We ran r2SCAN on Cu$_{3}$Hg$_{4}$ in No. 139 and found that its mean atomic volume is 17.5 Å3/atom. We ran PBEsol on Co$_{2}$RuFeY$_{4}$ in No. 6 (biaxial ε$_{∥}$ = +1.5%, (010) plane) and found that its mean atomic volume is 20.5 Å3/atom. When Ba2WMoO6 in Fm-3m (at 10 GPa) is calculated with PBEsol, the mean atomic volume is 12.4 Å3/atom. We ran rVV10 on C6H16Al2Cl4N2 in P-1 (+0.5% uniaxial strain along [010]) and found that its mean atomic volume is 11.1 Å3/atom. We ran MACE-MPA-0 (machine-learned potential) on Y4HfNi5 in P4/mmm and found that its mean atomic volume is 19.0 Å3/atom. When nickel disulfide (NiS$_{2}$) in No. 186 (ε_[11-20] = -2.4%, uniaxial) is calculated with rVV10, the mean atomic volume is 16.7 Å3/atom. As measured, unstrained NiS2 (Pa-3) has a volume of 15.24 Å³/atom (135 K, diffraction). When Fe$_{5}$BGe$_{2}$ in No. 140 (biaxial ε$_{∥}$ = +1%, (100) plane) is calculated with PET-OMat-S (machine-learned potential), the mean atomic volume is 11.4 Å3/atom. When Al$_{8}$Ga$_{4}$PtPdLa$_{2}$ in No. 139 is calculated with PET-OMat-S (machine-learned potential), the mean atomic volume is 19.3 Å3/atom. When PdPt$_{3}$Fe$_{4}$ in No. 47 is calculated with MACE-MPA-0 (machine-learned potential), the mean atomic volume is 14.1 Å3/atom. We ran r2SCAN on TiZr$_{2}$MoN$_{2}$ in No. 38 and found that its mean atomic volume is 14.1 Å3/atom. We ran HSE06 on ordered Ba$_{1.5}$Sr$_{0.5}$MgSi$_{2}$O$_{7}$ in No. 8 (ε_[010] = +1%, uniaxial) and found that its mean atomic volume is 15.0 Å3/atom. We ran PBEsol on Fe$_{4}$N$_{3}$ in No. 139 (FM) and found that its mean atomic volume is 8.5 Å3/atom. When Ru$_{5}$Ta$_{2}$ in No. 166 is calculated with HSE06, the mean atomic volume is 14.6 Å3/atom. We ran r2SCAN+rVV10 on fcc Ar in Fm-3m (at 6 GPa) and found that its mean atomic volume is 23.7 Å3/atom. When GaMoZrC in No. 156 is calculated with HSE06, the mean atomic volume is 14.7 Å3/atom. We ran LAK on Ir3Al in I4/mcm (at 5 GPa) and found that its mean atomic volume is 14.1 Å3/atom.